Calculated properties

| Crystal | Symmetry | System | experiment | Theory | Calculated band gap [eV] |
|---|---|---|---|---|---|
| Zr2Nb2AlGa | Cmcm | - | - | AM05 | 0.0 |
| Ba2CaNbO6 | C2/m | uniaxially strained by -4.5% along [100], zero transverse strain | - | HSE06 | 0.0 |
| Pt4S2SeOTe4 | Cm | - | - | HSE12 | 0.0 |
| Ni3In | Pm-3m | -1% [110] uniaxial strain | unstrained Ni3In (P63/mmc): band gap = 0 eV (a metal, no gap) | r²SCAN+rVV10 | 0.0 |